First-principles data

Within DFT-HSE06, Li3Nd2PmSe6 [C2/m] (remark: 4f levels left out) is found to have a calculated least direct gap of 2.69 eV.
Within DFT-HSE06, CsK5O2I2 [Cmmm] is found to have a calculated least direct gap of 2.05 eV, a calculated band gap with spin-orbit coupling of 2.05 eV and a calculated least direct gap with spin-orbit coupling of 2.05 eV.
LiLuMnO3 [Cmcm] was studied in DFT-HSE06, where its calculated least direct gap equals 2.98 eV.
Experimentally, ThNCl (P4/nmm) has a band gap of 3.79 eV (UV-vis diffuse reflectance). ThNCl [P4/nmm] was studied in DFT-HSE06, where its calculated least direct gap equals 4.00 eV, its calculated band gap with spin-orbit coupling equals 3.62 eV and its calculated least direct gap with spin-orbit coupling equals 3.92 eV.
orthorhombic SmCoO3 was studied in DFT-HSE06 (remark: 4f levels left out), where its calculated least direct gap equals 3.03 eV.
Within DFT-HSE06, YBi3Ti3O12 [Pc] is found to have a calculated least direct gap of 4.01 eV, a calculated band gap with spin-orbit coupling of 3.58 eV and a calculated least direct gap with spin-orbit coupling of 3.74 eV.
Within DFT-HSE06, Rb2Ra2O3 [C2/m] is found to have a calculated least direct gap of 2.28 eV, a calculated band gap with spin-orbit coupling of 1.55 eV and a calculated least direct gap with spin-orbit coupling of 2.20 eV.
Within DFT-HSE06, LiCoF6 [P-1] is found to have a calculated least direct gap of 2.86 eV.
Within r²SCAN+rVV10, C14H11N5 [P-1] is found to have a calculated least direct gap of 3.08 eV.
Within DFT-r2SCAN, PuP2IO8 [C2/m] is found to have a calculated least direct gap of 0.36 eV and a calculated band gap with spin-orbit coupling of 0.08 eV.
Within r²SCAN+U, ZnFeNpO6 [P-31c] is found to have a calculated least direct gap of 1.24 eV and a calculated band gap with spin-orbit coupling of 1.00 eV.
Within DFT-HSE06, Rb3ScNp2S6 [C2/m] is found to have a calculated least direct gap of 1.66 eV.
Li2Mg3Cl8 [C2/m] was studied in DFT-r2SCAN, where its calculated least direct gap equals 6.32 eV.
CuRuF7 [Imma] was studied in DFT-HSE06, where its calculated least direct gap equals 3.07 eV.
Within DFT-r2SCAN, V3Ga [Fm-3m] is found to have a calculated least direct gap of 0.28 eV.
C26H22N4O10Zn2 [P-1] was studied in DFT-HSE06, where its calculated least direct gap equals 3.80 eV and its calculated band gap with spin-orbit coupling equals 3.80 eV.
In the lab, Cu4SnS4 (Pnma) shows a band gap of 0.92 eV (orthorhombic room-temperature phase, powder, 300 K, diffuse reflectance spectroscopy). Cu4SnS4 [Pnma] was studied in DFT-HSE06, where its calculated least direct gap equals 0.58 eV, its calculated band gap with spin-orbit coupling equals 0.58 eV and its calculated least direct gap with spin-orbit coupling equals 0.58 eV.
Within DFT-HSE06, LiMgHgF6 [C2/c] is found to have a calculated least direct gap of 1.58 eV and a calculated band gap with spin-orbit coupling of 1.58 eV.
Within DFT-HSE06, CsNaMnCl4 [P21/m] is found to have a calculated least direct gap of 5.38 eV.
Within r²SCAN+rVV10, Hg3Te3SO12 [P-1] is found to have a calculated least direct gap of 2.86 eV and a calculated band gap with spin-orbit coupling of 2.77 eV.
Within DFT-HSE06, Mg3BN3 [P63/m] is found to have a calculated least direct gap of 3.77 eV and a calculated band gap with spin-orbit coupling of 3.20 eV.
Ba2GaGeP [P21/m] was studied in DFT-HSE06, where its calculated least direct gap equals 0.63 eV, its calculated band gap with spin-orbit coupling equals 0.36 eV and its calculated least direct gap with spin-orbit coupling equals 0.65 eV.
Na2LiI2Br [Cmc21] was studied in DFT-HSE06, where its calculated least direct gap equals 5.05 eV, its calculated band gap with spin-orbit coupling equals 4.71 eV and its calculated least direct gap with spin-orbit coupling equals 4.71 eV.
Within GW (G0W0 from r²SCAN), BaAl2(P2O7)2 [P-1] is found to have a calculated least direct gap of 9.20 eV, a quasiparticle weight at valence top of 0.82, a quasiparticle weight at conduction bottom of 0.88, a calculated band gap with spin-orbit coupling of 9.12 eV and a calculated least direct gap with spin-orbit coupling of 9.21 eV.